Calculated properties

* Cd8Mg2SeSTe8 (space group P1, #1): PBEsol cell volume per atom 32.0 Å3/atom
* cubic perovskite PbTiO3: TPSS cell volume per atom 12.2 Å3/atom; vs measured: PbTiO3 (P4mm): volume = 12.66 Å³/atom (90 K, diffraction)
* SbAlO3 (space group R3m, #160): r2SCAN cell volume per atom 11.3 Å3/atom
* Ca3Mg6BiSb2As3 (space group P31m, #157): BEEF-vdW cell volume per atom 26.9 Å3/atom
* γ-MgH2 (space group Pbcn, #60), ε_[010] = +0.8%, uniaxial: PBEsol cell volume per atom 9.8 Å3/atom; vs measured: unstrained MgH2 (P42/mnm): volume = 10.27 Å³/atom (diffraction)
* SnGeSeTe (space group Pmmm, #47), pressurized to 2 GPa: PET-MAD-S 1.6 (machine-learned potential) cell volume per atom 26.4 Å3/atom
* Y4SnAsS2 (space group P2/m, #10): WC cell volume per atom 23.5 Å3/atom
* cubic CsPbCl3, ε_[110] = +3%, uniaxial: LDA cell volume per atom 33.5 Å3/atom; vs measured: unstrained CsPbCl3 (Pm-3m): volume = 35.22 Å³/atom (diffraction)
* C12H10Cl2ZnN2O4 (space group P-1, #2): rVV10 cell volume per atom 10.4 Å3/atom
* MgPb3S2Se2 (space group R3m, #160): PET-MAD-S 1.6 (machine-learned potential) cell volume per atom 25.8 Å3/atom
* Al2PoTe2 (space group Imm2, #44): r2SCAN cell volume per atom 33.5 Å3/atom
* Ti6W5Al (space group Immm), -1.5% uniaxial strain along [100]: PET-OMat-S (machine-learned potential) cell volume per atom 16.1 Å3/atom
* Sn3Pb3S2Te4 (space group Pm, #6): PBEsol cell volume per atom 29.7 Å3/atom
* CdHg2S2Se (space group R3m, #160), -1.5% (0001) biaxial strain: Stillinger-Weber (force field) cell volume per atom 25.5 Å3/atom
* rock-salt LaN, pressurized to 6 GPa: r2SCAN cell volume per atom 17.9 Å3/atom; vs measured: LaN (Fm-3m) at ambient pressure: volume = 18.30 Å³/atom (diffraction)
* C4H2N10O7 (space group Pc), at 6 GPa: HSE06+D3(BJ) cell volume per atom 9.0 Å3/atom; vs measured: C4H2N10O7 (Pc) at ambient pressure: volume = 10.80 Å³/atom (173 K, diffraction)
* SrIr2Si2 (space group I4/mmm), -1.5% uniaxial strain along [100]: vdW-DF-C09 cell volume per atom 17.4 Å3/atom
* YTiTaO6 (space group P4_2nm, #102): PBEsol cell volume per atom 12.1 Å3/atom
* ScInSe2 (space group P-3m1, #164): SG4 cell volume per atom 24.4 Å3/atom
* Cs2KTbCl6 (space group P4/mmm, #123), P4/mmm configuration, 67% heteroatomic pairs: PET-OMat-S (machine-learned potential) cell volume per atom 36.8 Å3/atom
* In4BP5 (space group R3m): GFN1-xTB (tight binding) cell volume per atom 23.9 Å3/atom
* La2Lu2SiGeO (space group Cmcm, #63): r2SCAN cell volume per atom 23.2 Å3/atom
* K2SrPbI6 (space group Fm-3m): PBEsol cell volume per atom 49.8 Å3/atom
* PtPd6Au (space group P4/mmm, #123): r2SCAN cell volume per atom 15.3 Å3/atom